Computed values

B1 ScN was studied in PET-MAD-S 1.6 (machine-learned potential) (remark: without LO-TO splitting), where its highest zone-center phonon frequency equals 364 cm⁻¹. Measurements on ScN (Fm-3m) find a highest zone-centre phonon of 340.7 cm⁻¹ (film, spectroscopic ellipsometry). Within PET-OMAD-S (machine-learned potential), PdAu in Pmma (remark: without LO-TO splitting) is found to have a highest zone-center phonon frequency of 200 cm⁻¹.